DFT results

Compound; Symmetry; Case; experiment; Functional; Remark; Result
Pd9NiSn2; P4/mmm; Pb substituting for Sn, 1 in 4; -; WC; doubtful; maximum local spin moment 0.701 μ_B
trigonal Cs2LiMnH6; #147; -; -; EV93; -; maximum local spin moment 2.051 μ_B
orthorhombic TiVO4 (010); #44; film thickness 5.6 Å; -; PBEsol; -; maximum local spin moment 0.712 μ_B
orthorhombic Fe5BrO8; #25; widely separated impurity pair; -; r²SCAN; -; maximum local spin moment 4.005 μ_B
H4CuBO4Cl; P4/n; neutral Cl-on-Cu antisite, 44-atom cell; -; PBEsol+U; -; maximum local spin moment 0.736 μ_B
tetragonal Ba2VO4; #139; -; -; HSE06; -; maximum local spin moment 0.851 μ_B
SrNi2F6; P-31m; (11-20) surface, 10.4 Å film; -; r2SCAN+rVV10; -; maximum local spin moment 1.757 μ_B
Rb3Mn2Br7; I4/mmm; (001) surface, 13.6 Å film; -; r2SCAN+rVV10; not the ground state; maximum local spin moment 4.596 μ_B
tetragonal K2FeGeTe4; #121; -; -; LDA; -; maximum local spin moment 3.460 μ_B
orthorhombic AgCoF4; #65; -; -; PBEsol+U; not the ground state; maximum local spin moment 3.145 μ_B
rhombohedral Mn2Cr3AlSe8; #166; -; -; LDA; -; maximum local spin moment 4.099 μ_B
CaV4O10; Pm; -; -; HISS; -; maximum local spin moment 0.780 μ_B
monoclinic FeZrBr6; #12; -; -; rMS-RPBEl; -; maximum local spin moment 3.548 μ_B
rhombohedral Ba2PrSbO6; #148; -; -; PBEsol+SOC; doubtful; "maximum local spin moment 1.763 μ_B; maximum absolute m_orb over all atomic sites 1.527 μ_B"
monoclinic NaMn3O6 (010); #12; film thickness 4.2 Å; -; HSE06; -; maximum local spin moment 3.073 μ_B
rhombohedral Ca4IrO6; #167; -; ordered moment 0.42 μB (for Ir, taking the moments' arrangement from a calculation, at 4 K, by neutron diffraction, on a powder); r²SCAN; -; maximum local spin moment 0.508 μ_B
tetragonal Mg4MnSTe4 (100); #82; film thickness 19.7 Å; -; HISS; -; maximum local spin moment 4.598 μ_B
rhombohedral BiFeO3; R3c; -; ordered moment 3.8 μB (for Fe, approximate); r²SCAN; -; maximum local spin moment 3.942 μ_B
Cs3IrO4; I4/mmm; -; -; r2SCAN+D3(BJ)-ATM; -; maximum local spin moment 0.784 μ_B
trirutile Ta2VO6 (100); -; film thickness 7.1 Å; -; r2SCAN+rVV10; not the ground state; maximum local spin moment 2.185 μ_B
triclinic V2Ti2O7 (010); #2; film thickness 5.0 Å; -; HSEsol; -; maximum local spin moment 1.859 μ_B
double perovskite Ca2CoTeO6 (010); -; film thickness 8.4 Å; -; WC; -; maximum local spin moment 2.678 μ_B
triclinic K2Cu3Se4O12; #2; -; -; r2SCAN+D4; -; maximum local spin moment 0.707 μ_B
triclinic V2AgO6; #2; -; -; r²SCAN; -; maximum local spin moment 0.473 μ_B